PdCu4As (F-43m, #216) by DFT-HSE06 → calculated E_g 0.00 eV
CsTlIn2Cl4 (P2/m) by vdW-DF2 (remark: doubtful) → harmonic mean of the directional hole effective masses 1.454 m_e
antifluorite distrontium silicide, -0.8% biaxial strain in the (001) plane by DFT-PBEsol → cell volume per atom 35.1 Å3/atom; vs experimental value: unstrained Sr2Si (Pnma): volume = 33.35 Å³/atom (diffraction)
ScWN3 (Pmc21) by DFT-PBEsol (remark: without LO-TO splitting) → top zone-centre optical mode 914 cm⁻¹